Formula; Space group; Case; Functional; Remark; Result; expt.
WZ InP; -; -; DFT-PBEsol; -; volume 25.4 Å³/atom; InP (F-43m): volume 25.03 Å³/atom (diffraction)
Na3HF2; Immm; -1.6% uniaxial strain along [001]; DFT-HSE06; -; calculated band gap 5.99 eV; -
Cd2 Mg2 S3 Se1; No. 1; -; DFT-PBEsol; doubtful; hole mass (harmonic mean over directions) 0.559 m_e; -
MgCd3HgSeTe4; Cm; -; vdW-DF-cx; -; volume 33.0 Å³/atom; -
Cl4 In1 Na1; No. 82; -; DFT-HSE06; doubtful: it relaxed to a cell whose proportions differ from the given one's by over 8%; volume 38.8 Å³/atom; -
Bi2 O2 S1; No. 164; -; DFT-r2SCAN; -; formation energy -1.01 eV/atom; -
Ca3 N2; No. 164; -; TPSSh; -; calculated smallest direct gap 2.535 eV; Ca3 N2 (α, anti-bixbyite, Ia-3): band gap 1.55 eV
In4AlP4Sb; Imm2; -0.75% uniaxial strain along [010]; PET-OMAD-S (machine-learned potential); -; lowest optical phonon at the zone centre (negative if imaginary) 38.95 cm⁻¹; -
Cl1 Fr2 I4 Nb1 Se1; No. 107; -; PET-MAD-S 1.6 (machine-learned potential); -; "highest zone-centre vibration of the computed cell 347.9 cm⁻¹; energy of mixing from Fr2NbSeCl5 and Fr2NbSeI5 in the I4mm structure 8.893 meV/atom"; -
Heusler NbRu2Ga; No. 225; -; vdW-DF-cx; -; density of states within about 0.2 eV of the Fermi level 0.073 states/eV per atom; -
Al3NP2; P3m1; at 5 GPa; DFT-HSE06; -; calculated band gap 0.96 eV; -
Cu2 Ge1 P4 Sn1; No. 82; -; DFT-r2SCAN; -; volume 19.8 Å³/atom; -